Calculated properties

According to DFT (PBEsol), TiNbAlC (No. 187) has a bulk modulus B of 169 GPa. When TiNbAlC (alloy, P63/mmc) is measured, the bulk modulus is 183 GPa (synchrotron XRD in diamond anvil cell). According to DFT (PBEsol), NiAu3 (P63/mmc) has a formation energy of 0.1 eV/atom. According to r2SCAN+D3(BJ), α-As2Te3 (No. 12) (biaxial ε∥ = -1%, (001) plane) has a strain energy of 1.142 meV atom⁻¹ and a direction-averaged in-plane stress σip (positive for tension) of -0.646 GPa. According to rMS-RPBEl, KBe2BO3F2 (R32) (-1.5% biaxial strain in the (10-10) plane) has a cell volume per atom of 13 Å³ per atom. Measurements on unstrained KBe2BO3F2 (R32) find a volume of 11.78 Å³/atom (diffraction). At the HISS level, B4PAsSb2 (Pmm2) shows a calculated Eg^dir of 1.195 eV. According to PET-OMat-S (machine-learned potential), La3AuGa2 (No. 123) (-2.25% biaxial strain parallel to (001), zero out-of-plane strain) has a strain energy of 10.16 meV atom⁻¹ and a direction-averaged in-plane stress σip (positive for tension) of -2.814 GPa. At the rev-vdW-DF2 level, CsCaIrH6 (No. 216) (remark: without LO-TO splitting) shows a maximum zone-center phonon frequency (no LO-TO splitting) of 1949 cm-1. At the hybrid DFT (HSE06) level, RbLi2As (No. 225) shows a cell volume per atom of 22 Å³ per atom. At the DFT (LDA) level, PbB2Se2S2 (C2) (remark: doubtful) shows a hole effective mass mh* harmonically averaged over directions of 0.901 m_0. According to r2SCAN+rVV10, InGaAs2 (No. 8) (biaxial ε∥ = -0.75%, (001) plane) has a calculated Eg of 0.4 eV. When unstrained Ga0.5In0.5As (alloy, F-43m) is measured, the band gap is 0.81 eV. According to r2SCAN+D3(BJ), Ti3S2Se4 (No. 156) (biaxial ε∥ = -1%, (0001) plane) has a lowest ω_opt(Γ) (< 0 if imaginary) of 26.52 cm-1. According to hybrid DFT (HSE06), AgGaTe2 (No. 122) (biaxial ε∥ = -1.5%, (110) plane) has a calculated Eg^dir of 1.262 eV, a strain energy of 3.404 meV atom⁻¹ and a direction-averaged in-plane stress σip (positive for tension) of -1.185 GPa. As measured, unstrained AgGaTe2 (I-42d) has a band gap of 1.36 eV. At the SevenNet-l3i5 (machine-learned potential) level, LaSc2Cu (No. 99) (using the LaY2Cu cell parameters) (remark: without LO-TO splitting) shows a maximum zone-center phonon frequency (no LO-TO splitting) of 171 cm-1. At the Stillinger-Weber (force field) level, Hg5SSeTe3 (No. 160) (-1% axial strain in the [0001] direction) shows a cell volume per atom of 31 Å³ per atom. At the MACE-MPA-0+D3(BJ) (machine-learned potential) level, HgMgZnS2Se (Pm) shows a shear modulus (VRH average) of 15.03 GPa, a Hill-averaged Young's modulus of 41.45 GPa, a highest Γ-point phonon frequency of the simulation cell of 334.8 cm-1, a ΔH_mix relative to HgZn2S2Se (R3m) and HgMg2S2Se (R3m) of 4.804 meV atom⁻¹, a Poisson's ratio (Voigt–Reuss–Hill average) of 0.379 and a longitudinal wave velocity of the polycrystalline aggregate of 3.892 km/s. According to MS2, MoCuAl2 (No. 123) has a cell volume per atom of 14 Å³ per atom.